Computed values

Ni1 Pb15 S32 in I4, tetragonal was studied in HSEsol, where its formation energy from the elements equals -0.34 eV/atom.

Within r2SCAN, ScPdAs in F-43m (elements: metals) (remark: another defect is cheaper) is found to have a formation energy E_f of the most favorable swap defect between two different elements of 5.31 eV.

Within r²SCAN+rVV10, Bi2 Pd1 in Pa-3, cubic is found to have a bulk modulus K of 85 GPa.

the N2 Th1 Ti1 (011) surface in Pnma, orthorhombic was studied in r2SCAN, where its WF equals 2.46 eV.

Within RPBE, Al2 Ni2 Si1 in P-3m1, trigonal is found to have an Ead of H using RPBE of -0.13 eV.

Bi1 K1 Se2 in C2/c, monoclinic was studied in G0W0 with spin-orbit coupling, where its calculated band gap equals 1.95 eV. Experiment gives Bi1 K1 Se2 (R-3m) a band gap of 1.09 eV (powder, diffuse reflectance).

Within r2SCAN, Ba1 Cu11 in I41/amd, tetragonal is found to have a shear modulus of 40 GPa and a Young's modulus E of 106 GPa.

Within r2SCAN, the (221) surface of LiPd2Sn in Fm-3m is found to have a specific surface energy of 1.02 J/m².

Zr3Ta6C7 in P-31m was studied in r2SCAN, where its formation energy from the elements equals -0.80 eV/atom.

Al1 Ba12 Ga3 O24 Te2 in Cmmm, orthorhombic was studied in G₀W₀@r²SCAN, where its calculated Eg^QP (G₀W₀) equals 4.31 eV.

Within LDA, ScMnCu4 in F-43m is found to have a site magnetic moment (max.) of 3.54 Bohr magnetons, a saturation magnetic polarisation Js of 0.62 T, a magnitude of the spin polarization at the Fermi level of 43 % and a ferromagnetic stabilization energy relative to the lowest competing magnetic order of 7 meV per magnetic atom.

Within r2SCAN, the Ga2 S7 Te1 Y10 (301) surface in Pm, monoclinic (remark: on the second side of (301), with the saddle 0.18 eV below the gas) is found to have a r2SCAN E_act for surface dissociation of NH3 (gas-phase initial state) of 0.00 eV.